Computed values

DFT-PBEsol predicts that MnCoS (space group F-43m) (remark: without LO-TO splitting) has an ω$_{max}$(Γ) of 283 cm-1. DFT (LDA) gives SnGe (space group R-3m) (remark: doubtful) a N(E) within ~0.2 eV of E$_{F}$ of 0.079 states/eV per atom. rev-vdW-DF2 predicts that CrPCl (space group P3m1) (remark: doubtful) has an orientationally averaged effective hole mass (harmonic average) of 3.266 mₑ. DFT-PBEsol predicts that HfNiSi$_{4}$ (space group R-3m) has a N(E) within ~0.2 eV of E$_{F}$ of 0.324 states/eV per atom. DFT (r2SCAN) gives SrNiCr3O8 (space group R-3m) a net magnetization of 0.61 μB per atom. DFT (LDA) predicts that HfSiO$_{4}$ (space group P-42$_{1}$m) (under 2.5 GPa) has an electron effective mass m* of 1.30 mₑ. DFT-PBE gives Fe2Ni (space group I4/mmm) a N(E) within ~0.2 eV of E$_{F}$ of 0.804 states/eV per atom, an average electron speed at the Fermi level of 3.584 10⁵ m/s, a spin polarization near E$_{F}$ of -39.76 % and a maximum atom-resolved spin moment of 2.542 μB. DFT-PBEsol predicts that PtMnSb (space group I-4m2) (remark: not the ground state) has a mean atomic volume of 19.5 A^3/atom. As measured, PtMnSb (F-43m) has a volume of 19.96 Å³/atom (diffraction). DFT-PBE predicts that InAlBi$_{2}$ (space group R-3m) (+3% [0001] uniaxial strain, lateral dimensions fixed) has a calculated bandgap energy of 0.00 eV. DFT (r2SCAN) gives RbNbS3 (space group Amm2) (remark: doubtful: it includes the strain energy of another functional's geometry) a formation energy from the elements of -1.22 eV per atom. DFT (LDA) gives PtZnGe$_{2}$ (space group P-3m1) a mean atomic volume of 17.2 A^3/atom. PBE+D3(BJ) gives NbReSe$_{2}$Te$_{2}$ (space group P3m1) a calculated density of 8.577 g/cc, an average distance from each atom to its closest neighbor of 2.618 Å, a lattice constant a of 3.485 Å, a unit-cell edge length c of 12.74 Å and a ⟨d$_{NN}$⟩ (Re site, 6-fold coordination) of 2.614 Å.